r2SCAN predicts that orthorhombic palladium lead sulfide (Pd$_{3}$Pb$_{2}$S$_{2}$) in #74 has a volume per atom of 21.1 Å³ per atom. r2SCAN predicts that monoclinic silver cobalt fluoride (AgCoF$_{5}$) in #15 has a volume per atom of 13.5 Å³ per atom. Experiment gives it a volume of 13.41 Å³/atom (293 K, diffraction). r²SCAN+rVV10 gives RbNaPtS2 in Cmc21 a net magnetic moment μ of 0.00 μB per atom. r2SCAN gives CaTi4O9 in P4 a net magnetic moment μ of 0.00 μB per atom. r²SCAN+rVV10 predicts that tetragonal protactinium vanadium oxide (Pa$_{2}$VO$_{6}$) in #136 (remark: the magnetic order is undecided) has a largest atom-resolved magnetic moment of 2.11 Bohr magnetons, a saturation magnetisation μ_0M_s of 0.00 T and an energy of the lowest non-ferromagnetic order relative to the ferromagnetic state of 0.0 meV per magnetic atom. PBE gives tetragonal thallium iron chloride (TlFeCl$_{4}$) in #88 a crystal density of 3.51 g/cm³, an energy above the convex hull of competing phases of 11 meV atom⁻¹ and an E$_{coh}$ per atom of 3.06 eV per atom. r2SCAN gives hexagonal Zr-Ni-Be compound ZrNi$_{2}$Be$_{3}$ in #191 a net magnetic moment μ of 0.00 μB per atom. r²SCAN+rVV10 gives tetragonal cesium lithium chloride (CsLi$_{2}$Cl$_{3}$) in #115 a volume per atom of 24.7 Å³ per atom.